monoclinic ordered Hf₀.₅Ti₀.₅O₂ (P2₁, no. 4), (100) surface, 4.9 Å film; PBEsol; ionization potential (IP) 7.37 eV
scheelite-type bismuth(III) arsenate, (001) surface, 5.9 Å film; HSE06@PBE; calculated minimum direct band gap 4.124 eV
hexagonal Ta₂ZrN₃ (P6̄2m, no. 189), (101̄0) surface, 18.3 Å film; r²SCAN; WF 4.81 eV
monoclinic Hf₃ZrTi₂N₆ (Pm, no. 6), C substituting for N (site 6 of 6), 1 in 12; LDA; DOS within ~0.4 eV of EF 0.347 states/eV per atom
hexagonal ScGaO₃ (P6₃/mmc, no. 194); MACE-MPA-0 (machine-learned potential); mean atomic volume 11.4 Å³ per atom
HfSnO4 (Cmmm), (010) surface, 10.2 Å film; PBEsol; γ_surf 1.38 J m-2
ZrPtS2Se2 (P3m1), As substituting for S (next to 3 Zr), 1 in 8; r²SCAN+D3(BJ); DOS within ~0.4 eV of EF 0.177 states/eV per atom
monoclinic CoNiSi₄ (C2/m, no. 12), (100) surface, 18.5 Å film; r²SCAN (remark: doubtful: it includes the strain energy of another functional's geometry); γ_surf 1.47 J m-2
ilmenite-type MnSnO3 (R-3); r²SCAN; highest spin magnetic moment among all atomic sites 4.530 μ_B
indium(III) antimonide; RPBE (remark: doubtful: the k-mesh, or the interpolation on it, may be too coarse); modulus of rigidity (Hill average) 14.61 GPa; VRH Young's modulus 38.40 GPa; elastic tensor component C11 48.83 GPa; elastic tensor component C12 27.30 GPa; elastic tensor component C44 17.91 GPa; Hill-averaged Poisson ratio 0.314; vs experimental value: shear modulus = 22.1 GPa (isotropic average of measured elastic constants), Young's modulus = 61.9 GPa (zincblende, isotropic polycrystal average), C11 = 67.2 GPa (zincblende, 298 K), C12 = 36.5 GPa (300 K), C44 = 30.2 GPa (cubic ZnS structure), Poisson's ratio = 0.27 (sphalerite)
theta-Al2Cu (I4/mcm), (101) surface, 9.4 Å film; r²SCAN; WF 4.65 eV
hafnium diselenide, Br substituting for Se in a sheet, 7.14% Br; PBEsol (remark: doubtful); total magnetic moment per cell 0.497 μ_B; highest spin magnetic moment among all atomic sites 0.038 μ_B
rhombohedral Mn₃Fe₃Si₂ (R3m, no. 160), Cr substituting for Mn (next to 4 Fe and 4 Mn), 8.33% Cr; PBE (remark: doubtful); DOS within ~0.4 eV of EF 0.814 states/eV per atom; spin polarization near the Fermi level 39.97 %; total magnetic moment per cell 18.68 μ_B; highest spin magnetic moment among all atomic sites 2.413 μ_B
TiNiSi2 (Pmn21), (100) surface, 3.8 Å film; PBE; γ_surf 1.44 J m-2
trigonal titania (P3₁21, no. 152), (101̄1) surface, 7.8 Å film; LDA+U; calculated minimum direct band gap 3.864 eV; vs experimental value: bulk TiO2 (anatase, I41/amd): smallest direct gap = 3.5 eV
rhombohedral HfTaC₂ (R3̄m, no. 166), (112̄0) surface, 4.8 Å film; MACE-MPA-0 (machine-learned potential); γ_surf 3.11 J m-2
Cs2SnBrI5 (I4mm), neutral I-on-Sn antisite, 36-atom cell; AM05; calculated max. energy gap near EF 0.603 eV; calculated energy of the lowest unoccupied state relative to the highest occupied state 0.000 eV; vs experimental value: Cs2SnBrI5 (alloy, Fm-3m): band gap = 1.38 eV (film, optical absorption edge)
rhombohedral IGZO (R3m, no. 160), (112̄0) surface, 5.0 Å film; PBE; avg. NN distance rNN 1.953 Å; slab thickness d between the centres of the outermost atoms 3.597 Å; closest atom–atom distance 1.854 Å
TaVH (Cm); PBEsol (remark: without LO-TO splitting); ω_max(Γ) 1549 1/cm
rhombohedral silicon carbide (R3̄m, no. 166), Ga substituting for Si, 7.14% Ga; GFN1-xTB (tight binding); calculated max. energy gap near EF 0.779 eV; calculated energy of the lowest unoccupied state relative to the highest occupied state 0.000 eV; vs experimental value: undoped SiC (4H, P63mc): band gap = 3.27 eV (indirect)
trigonal Si₂CGe (P3m1, no. 156); GFN1-xTB (tight binding); DOS within ~0.4 eV of EF 0.163 states/eV per atom
tetragonal ThScAs₂ (P4/mmm, no. 123); HSE06; calculated energy gap 0.00 eV
Ba2OS (P3m1), (11-20) surface, 6.9 Å film; PBE; avg. NN distance rNN 2.605 Å; slab thickness d between the centres of the outermost atoms 5.125 Å; closest atom–atom distance 2.417 Å
tetragonal ordered Zr₀.₅Ti₀.₅O₂ (I4̄m2, no. 119), (100) surface, 5.8 Å film; HSE06; CBM depth below vacuum 3.43 eV